Computed values

When MgZn5O6 [R3, #146] is calculated with MACE-MPA-0+D3(BJ) (machine-learned potential), the lowest optical phonon at the zone centre (negative if imaginary) is 97.05 cm⁻¹. We ran MACE-MPA-0 (machine-learned potential) on BaPbZr2S6 [P4/mmm, #123] and found that its lowest optical phonon at the zone centre (negative if imaginary) is -92.55 cm⁻¹. We ran PET-OMat-S (machine-learned potential) on MoTeO4 [Cmmm, #65] and found that its lowest optical phonon at the zone centre (negative if imaginary) is -179.4 cm⁻¹. We ran GGA-PBEsol on Mg6SeTe5 [Cmmm, #65] and found that its lowest optical phonon at the zone centre (negative if imaginary) is -34.22 cm⁻¹. We ran PET-OMat-S (machine-learned potential) on In3V2As3 [R32, #155] and found that its lowest optical phonon at the zone centre (negative if imaginary) is -39.28 cm⁻¹. When CdHgSSe [R3m] (-1.5% uniaxial strain along [0001]) is calculated with MACE-MPA-0 (machine-learned potential), the lowest optical phonon at the zone centre (negative if imaginary) is 25.28 cm⁻¹. We ran MACE-MPA-0 (machine-learned potential) on CrMnV2O8 [C2/m] and found that its lowest optical phonon at the zone centre (negative if imaginary) is -87.33 cm⁻¹. When KCdSb [P4/nmm, #129] (+1% (001) biaxial strain) is calculated with WC, the lowest optical phonon at the zone centre (negative if imaginary) is 36.82 cm⁻¹. We ran GGA-PBEsol on hexagonal close-packed Ir and found that its lowest optical phonon at the zone centre (negative if imaginary) is 127.4 cm⁻¹. When AgCuBr2 [P-4m2] (on the lattice of AgCuCl2) is calculated with PET-MAD-S 1.6+D3(BJ) (machine-learned potential), the lowest optical phonon at the zone centre (negative if imaginary) is 32.05 cm⁻¹. When Zn2SeTe [R3m] (-1% uniaxial strain along [0001]) is calculated with Stillinger-Weber (force field), the lowest optical phonon at the zone centre (negative if imaginary) is 76.33 cm⁻¹. We ran PET-MAD-S 1.6 (machine-learned potential) on Ga6PAs2Sb3 [Pm, #6] and found that its lowest optical phonon at the zone centre (negative if imaginary) is 49.39 cm⁻¹. When chalcopyrite-type NaPN2 is calculated with GGA-PBEsol, the lowest optical phonon at the zone centre (negative if imaginary) is 146.6 cm⁻¹, the mean electronic relative permittivity is 4.052, the long-wavelength refractive index (mean over directions) is 2.013 and the birefringence (extraordinary less ordinary index) is -0.015. We ran MACE-MPA-0 (machine-learned potential) on K3RbSeO4 [R3m] and found that its lowest optical phonon at the zone centre (negative if imaginary) is 29.11 cm⁻¹. When CaGaGeH [P3m1, #156] (+1% (0001) biaxial strain) is calculated with PET-OMAD-S (machine-learned potential), the lowest optical phonon at the zone centre (negative if imaginary) is 141.8 cm⁻¹. When Al3P3As8 [P-6, #174] is calculated with PET-OMat-S (machine-learned potential), the lowest optical phonon at the zone centre (negative if imaginary) is -122.2 cm⁻¹. When SiGe [Pmma, #51] (-1.2% (100) biaxial strain) is calculated with GGA-PBE, the lowest optical phonon at the zone centre (negative if imaginary) is 95.16 cm⁻¹. We ran MACE-MPA-0 (machine-learned potential) on Ni4Sb3S5 [R3, #146] and found that its lowest optical phonon at the zone centre (negative if imaginary) is 94.61 cm⁻¹. We ran MACE-MPA-0 (machine-learned potential) on CaLaAlO4 [I4mm] and found that its lowest optical phonon at the zone centre (negative if imaginary) is 126.8 cm⁻¹. When anatase (TiO2) (uniaxial strain ε = +2% along [001]) is calculated with PET-OMAD-S (machine-learned potential), the lowest optical phonon at the zone centre (negative if imaginary) is 132.6 cm⁻¹. When B2NP [P-6m2] is calculated with GFN1-xTB (tight binding) (remark: doubtful: it relaxed to a cell whose proportions differ from the given one's by over 8%), the lowest optical phonon at the zone centre (negative if imaginary) is -473.7 cm⁻¹. We ran GGA-PBE on NaCuSe [P4/nmm, #129] and found that its lowest optical phonon at the zone centre (negative if imaginary) is 44.78 cm⁻¹. We ran SevenNet-l3i5 (machine-learned potential) on Zr3Fe6Sn2C [P-3m1] and found that its lowest optical phonon at the zone centre (negative if imaginary) is -143.2 cm⁻¹. When Ta2MoOs [Fm-3m, #225] (+1.5% (001) biaxial strain) is calculated with SevenNet-l3i5 (machine-learned potential), the lowest optical phonon at the zone centre (negative if imaginary) is 103.0 cm⁻¹. We ran PET-OMat-S (machine-learned potential) on CsCl-type LiHg [Pm-3m] (-1.5% uniaxial strain along [110]) and found that its lowest optical phonon at the zone centre (negative if imaginary) is 239.2 cm⁻¹. When PbZr0.5Ti0.5O3 (alloy, P4mm) is measured, the refractive index is 2.54 (film, ellipsometry at 633 nm). When PbZr0.5Ti0.5O3 (perovskite, P4mm) is measured, the electronic permittivity is 5.64 (film, spectroscopic ellipsometry). We ran GGA-PBEsol on Pb2ZrTiO6 [I4mm, #107] (uniaxial strain ε = +2.4% along [001]) and found that its lowest optical phonon at the zone centre (negative if imaginary) is 14.57 cm⁻¹, its mean electronic relative permittivity is 6.699, its long-wavelength refractive index (mean over directions) is 2.588 and its birefringence (extraordinary less ordinary index) is -0.075. We ran GGA-PBEsol on CoAl2 [P-3m1, #164] and found that its lowest optical phonon at the zone centre (negative if imaginary) is 173.8 cm⁻¹. When SnGe2SiO8 [Immm, #71] is calculated with rigid-ion Morse (force field), the lowest optical phonon at the zone centre (negative if imaginary) is -165.3 cm⁻¹. When Cu2ClBr [P3m1, #156] is calculated with PET-MAD-S 1.6 (machine-learned potential), the lowest optical phonon at the zone centre (negative if imaginary) is 19.09 cm⁻¹. When CoAuAl [P3m1, #156] is calculated with EAM (force field) (remark: doubtful: it relaxed to a cell whose proportions differ from the given one's by over 8%), the lowest optical phonon at the zone centre (negative if imaginary) is 79.61 cm⁻¹. When Co2Ni2SiGe3 [Pm, #6] is calculated with SevenNet-l3i5 (machine-learned potential), the lowest optical phonon at the zone centre (negative if imaginary) is 112.3 cm⁻¹. We ran PET-MAD-S 1.6 (machine-learned potential) on Ag2CuIn [Pmm2, #25] and found that its lowest optical phonon at the zone centre (negative if imaginary) is 63.75 cm⁻¹.